DFT results

MACE-MPA-0 (machine-learned potential) run on Na2SO in P31m finished: atomic volume = 17.9 Å3/atom
DFT (PBE) run on TaWCN in Pmm2, uniaxial strain ∥ [001]: -1.5% finished: lattice parameter a = 2.876 Å, lattice constant b = 2.969 Å, length of lattice vector c = 5.022 Å, mass per unit volume = 15.13 g/cm3, average distance from each atom to its closest neighbor = 2.196 Å, minimum first-shell distance around Ta = 2.230 Å
DFT (PBEsol) run on Ru in Im-3m finished: density of states within about 0.2 eV of the Fermi energy = 1.899 states/eV per atom, mean carrier speed at the Fermi energy = 3.775 10⁵ m/s
r2SCAN+D3(BJ) run on Mo4Se5S3 in Cm, uniaxial strain ∥ [010]: +1% finished: m_h* (harmonic average over directions) = 0.827 m0, E_strain = 1.027 meV per atom, σ (uniaxial, tension positive) = 1.782 GPa
PW91 run on Cd7S6Se in R3m finished: atomic volume = 26.8 Å3/atom
r2SCAN meta-GGA run on TiNi2Cu in Fm-3m, on the lattice of TiNi2Au finished: density of states within about 0.2 eV of the Fermi energy = 0.916 states/eV per atom, mean carrier speed at the Fermi energy = 3.424 10⁵ m/s, highest spin moment of any atom = 0.036 μ_B
DFT (PBEsol) run on Sr2ZnN2 in I4/mmm, biaxially strained by +2% in the (100) plane, cell otherwise fixed (remark: doubtful) finished: static ε_r = 18.9
DFT (PBEsol) run on TiIr3O8 in C2/m, +1.2% uniaxial strain along [010] finished: density of states within about 0.4 eV of the Fermi energy = 0.413 states/eV per atom, E_strain = 1.627 meV per atom, σ (uniaxial, tension positive) = 4.204 GPa
GFN1-xTB (tight binding) run on marshite (CuI) finished: effective mass of electrons = 0.16 m0; vs experimental value: electron mass = 0.3 m_e (quoted handbook value)
r2SCAN meta-GGA run on AgCrS2 in P-3m1 finished: highest spin moment of any atom = 2.877 μ_B; vs experimental value: AgCrS2 (R3m): ordered moment = 2.66 μB (for Cr, at 1.5 K, by neutron diffraction, on a powder)
HSE06 hybrid DFT run on In3GaTe2Se2 in C2, uniaxial [001] strain of -2.4%, laterally clamped finished: theoretical lowest direct bandgap = 0.643 eV
MACE-MPA-0 (machine-learned potential) run on Mn2Co3Pd3 in P-4m2 (remark: without LO-TO splitting) finished: highest phonon wavenumber at q = 0 (without LO–TO splitting) = 219 cm-1